[PBEsol+D3(BJ)] low-temperature monoclinic bismuth(III) phosphate: calculated widest band gap in the vicinity of the Fermi level = 3.807 eV, calculated HOMO-LUMO gap = 3.807 eV; vs lab value: band gap 3.92 eV (powder, diffuse reflectance)